{"compound": "At3 In2", "space_group": "I41/amd", "method": "MVS", "remark": "doubtful: the k-mesh, or the interpolation on it, may be too coarse", "DOS within ~0.2 eV of EF [states/eV per atom]": 0.222}
{"compound": "Ag2 Li1 Nb1 S1 Se3", "space_group": "Cm", "method": "PBEsol", "cell volume per atom [Å³/atom]": 27.8}
{"compound": "O6 Pb1 Re2", "space_group": "P-31m", "method": "SevenNet-l3i5 (machine-learned potential)", "remark": "without LO-TO splitting", "highest Γ-point phonon frequency [cm-1]": 554}
{"compound": "As1 C2 P1 Ti4", "space_group": "P-6m2", "method": "r²SCAN", "cell volume per atom [Å³/atom]": 12.9}
{"compound": "Tl4GeBi2S", "space_group": "I-42m", "method": "HSE06", "formation energy from the elements [eV atom⁻¹]": 0.15}
{"compound": "Al1 Fe1", "space_group": "Cmcm", "method": "HSE06", "total magnetic moment per atom [μB per atom]": 1.21}
{"compound": "Cd1 S1 Te4 Zn4", "space_group": "Imm2", "method": "AM05", "hole effective mass mh* harmonically averaged over directions [mₑ]": 0.191}
{"compound": "VMo5", "space_group": "Cmmm", "method": "LDA", "cell volume per atom [Å³/atom]": 14.7}
{"compound": "Ru1 Ti5", "space_group": "Cmmm", "system": "uniaxially strained by +3% along [100], zero transverse strain", "method": "CHGNet 0.3.0 (machine-learned potential)", "remark": "doubtful: it relaxed to a cell whose proportions differ from the given one's by over 8%; without LO-TO splitting", "highest Γ-point phonon frequency [cm-1]": 189}
{"compound": "MgHg5Se4Te2", "space_group": "P31m", "method": "PBEsol", "formation energy from the elements [eV atom⁻¹]": -0.33}
{"compound": "Ge1 Si3 Ta1 W1", "space_group": "P4mm", "system": "+0.8% equibiaxial strain in (100)", "method": "PBEsol", "DOS within ~0.2 eV of EF [states/eV per atom]": 0.236, "strain-induced change in total energy [meV per atom]": 2.079, "mean in-plane normal stress in the tension-positive convention [GPa]": 2.998}
{"compound": "Au5 Hf1", "space_group": "P-62m", "method": "HISS", "minimum optical phonon frequency ω_min at the Γ point (imaginary modes negative) [cm-1]": 56.42}
{"compound": "B5 P3 Sb2", "space_group": "R3m", "system": "+3% equibiaxial strain in (0001)", "method": "r²SCAN", "cell volume per atom [Å³/atom]": 15.0}
{"compound": "Ti2PdSi2", "space_group": "P4/mbm", "method": "WC", "DOS within ~0.2 eV of EF [states/eV per atom]": 0.530}
{"compound": "Co1 Y1", "space_group": "Cmcm", "system": "with the lattice vectors of YGe", "method": "LDA", "DOS within ~0.2 eV of EF [states/eV per atom]": 1.137, "mean Fermi velocity ⟨vF⟩ [10⁵ m/s]": 1.863, "DOS spin polarization near EF [%]": -23.16, "highest spin magnetic moment among all atomic sites [Bohr magnetons]": 0.561}
{"compound": "Cu3 Ir1", "space_group": "I4/mmm", "method": "TM", "DOS within ~0.2 eV of EF [states/eV per atom]": 0.789, "mean Fermi velocity ⟨vF⟩ [10⁵ m/s]": 2.358}
{"compound": "Hf3 N4", "space_group": "R-3m", "method": "HSE06", "calculated Eg (direct) [eV]": 2.576, "experimental value": "Hf3 N4 (I-43d): band gap = 2.05 eV (soft X-ray absorption and emission spectroscopy)"}
{"compound": "CaCo2SiP", "space_group": "I4mm", "method": "PET-OMat-S (machine-learned potential)", "shear modulus (VRH average) [GPa]": 82.30, "Young's modulus E in the Hill approximation [GPa]": 197.5, "elastic stiffness constant C11 [GPa]": 219.5, "elastic stiffness constant C12 [GPa]": 51.00, "elastic stiffness constant C13 [GPa]": 67.29, "elastic stiffness constant C33 [GPa]": 178.1}
{"compound": "Ag4 Ba1 Ca1 S4", "space_group": "C2/m", "method": "AM05", "cell volume per atom [Å³/atom]": 21.6}
{"compound": "Ce1 Ga6 Ir2 La1", "space_group": "Amm2", "system": "(001) biaxial strain, ε∥ = +2%, ε⊥ = 0", "method": "HISS", "DOS within ~0.2 eV of EF [states/eV per atom]": 0.524, "strain-induced change in total energy [meV per atom]": 8.847, "mean in-plane normal stress in the tension-positive convention [GPa]": 3.486}
{"compound": "Ba1 Mg1 Na2 O8 V2", "space_group": "P-3", "method": "r²SCAN", "remark": "doubtful", "conduction-band effective mass [mₑ]": 4.73}
{"compound": "pyrite-type GeN2", "space_group": "Pa-3", "method": "SCAN", "cell volume per atom [Å³/atom]": 8.6}
{"compound": "Al2 In3 P2 Sb3", "space_group": "R3m", "method": "TASK", "calculated VBM–CBM gap [eV]": 0.59}
{"compound": "CdZnSi2Sb2P2", "space_group": "C2", "method": "LDA", "hole effective mass mh* harmonically averaged over directions [mₑ]": 0.168, "mixing energy relative to CdZnSi2P4 and CdZnSi2Sb4 in the I-4 structure [meV per atom]": 61.95}